Simulation summary

When Ge1 O8 Sn3 in Immm, #71 (+1.5% shear strain between [010] and [100]) is calculated with DFT (PBE), the theoretical E_g^dir is 0.740 eV.
We ran revTPSS on ZrO2 in Pca21 and found that its theoretical E_g^dir is 4.087 eV. Experiment gives ZrO2 (monoclinic, P21/c) a smallest direct gap of 5.3 eV (electron energy loss spectroscopy).
We ran HSE06@PBE on Zn4SSeTe2 in P3m1 and found that its theoretical E_g^dir is 1.146 eV.
We ran HSE06@PBE on a free-standing 2D crystal of Sb2 Se1 Te2 (+1% uniaxial strain along a shortest lattice vector) and found that its theoretical E_g^dir is 1.157 eV.
When Ge1 O2 Sn1 in P4/nmm, #129 (+0.75% biaxial strain in the (001) plane) is calculated with DFT (r2SCAN), the theoretical E_g^dir is 2.226 eV.
When F6 Si1 Tl2 in Fm-3m, #225 (-3% biaxial strain in the (111) plane, other dimensions held) is calculated with rev-vdW-DF2, the theoretical E_g^dir is 4.747 eV.
We ran revPBE on Al1 Ga1 In2 O6 in R3, #146 (-1% uniaxial strain along [0001]) and found that its theoretical E_g^dir is 2.362 eV.
We ran hybrid DFT (HSE06) on Li3 S1 Te3 V1 in R3m, #160 and found that its theoretical E_g^dir is 2.238 eV.
When wurtzite ZnTe is calculated with PW91, the theoretical E_g^dir is 1.053 eV. Measurements on ZnTe (P63mc) find a band gap of 2.3 eV (nanostructure, micro-photoluminescence of single nanowires at room temperature).
We ran HSE06@PBE on half-Heusler LiMgP in F-43m (+1% uniaxial strain along [110]) and found that its theoretical E_g^dir is 3.286 eV.
We ran DFT (r2SCAN) on In2 N7 Sc5 in R-3m, #166 (+2.25% biaxial strain in the (0001) plane, other dimensions held) and found that its theoretical E_g^dir is 2.038 eV.
When a free-standing 2D crystal of Ge1 S4 Sn1 is calculated with HSE06+D3(BJ), the theoretical E_g^dir is 2.001 eV.
When SiGe in Cm (at 1 GPa) is calculated with PBEsol0, the theoretical E_g^dir is 2.171 eV.
We ran DFT (PBE) on hexagonal CsMgCl3 (-4.5% biaxial strain in the (0001) plane, other dimensions held) and found that its theoretical E_g^dir is 5.388 eV. As measured, unstrained CsMgCl3 (P63/mmc) has a band gap of 8.5 eV.
We ran rSCAN on Cu2 Ga1 In1 O4 in P-3m1, #164 and found that its theoretical E_g^dir is 1.222 eV.
When Br2 Cl1 I1 In2 Tl2 in P4mm, #99 is calculated with DFT (PBE), the theoretical E_g^dir is 1.553 eV.
When CuZn2AlSe4 in I-42m is calculated with DFT-LDA, the theoretical E_g^dir is 0.965 eV.
We ran DFT (PBE) on Ga5 In1 N6 in Cm, #8 and found that its theoretical E_g^dir is 1.301 eV.
When Al1 As5 Ga4 in Cm, #8 (+2% uniaxial strain along [010]) is calculated with GLLB-SC, the theoretical E_g^dir is 0.775 eV. Experiment gives Al0.2Ga0.8As (alloy, F-43m) a band gap of 1.76 eV (film, low temperature, -400 mV bias, photocurrent onset).
When Ag1 Br1 Cu1 I1 in R3m, #160 is calculated with PBE+D3(BJ), the theoretical E_g^dir is 1.044 eV.
When a free-standing 2D crystal of In4 S1 Se3 (+1.6% biaxial strain in its plane) is calculated with DFT (PBE), the theoretical E_g^dir is 1.277 eV.
We ran DFT-LDA on As1 Ga8 P7 in F-43m, #216 (+1.5% biaxial strain in the (111) plane) and found that its theoretical E_g^dir is 0.889 eV.
We ran GW (G₀W₀@PBE) on wurtzite AlSb (+2% biaxial strain in the (10-10) plane) and found that its theoretical E_g^dir is 1.367 eV. When unstrained AlSb (F-43m) is measured, the smallest direct gap is 2.22 eV (300 K).
We ran DFT (PBEsol) on Mg7 Pb1 Se6 Te2 in Amm2, #38 and found that its theoretical E_g^dir is 1.957 eV.
We ran DFT (PBE) on a free-standing 2D crystal of Br1 In2 P1 (+1.2% biaxial strain in its plane) and found that its theoretical E_g^dir is 0.912 eV.
We ran DFT (PBEsol) on Ge3 Si3 Sn2 in Cm, #8 and found that its theoretical E_g^dir is 0.226 eV.
When Al1 B1 N1 P1 in P-6m2, #187 (+2% biaxial strain in the (0001) plane) is calculated with PBE+D3, the theoretical E_g^dir is 0.614 eV.
When Br1 F1 Rb2 in P4/mbm, #127 (at 8 GPa) is calculated with HSE06@PBE, the theoretical E_g^dir is 5.848 eV.
When GeSiO4 in Cmmm (-2% biaxial strain in the (100) plane) is calculated with mBJ, the theoretical E_g^dir is 5.385 eV.
We ran DFT (PBE) on Se2 Te3 Zn5 in I-4m2, #119 and found that its theoretical E_g^dir is 0.893 eV.
When O2 Sn1 in P4_2/nmc, #137 is calculated with PBE0, the theoretical E_g^dir is 3.358 eV. As measured, O2 Sn1 (tetragonal, P42/mnm) has a band gap of 3.6 eV.
When double perovskite Cs2AgInF6 in Fm-3m, #225 is calculated with HSE06@PBE, the theoretical E_g^dir is 4.074 eV.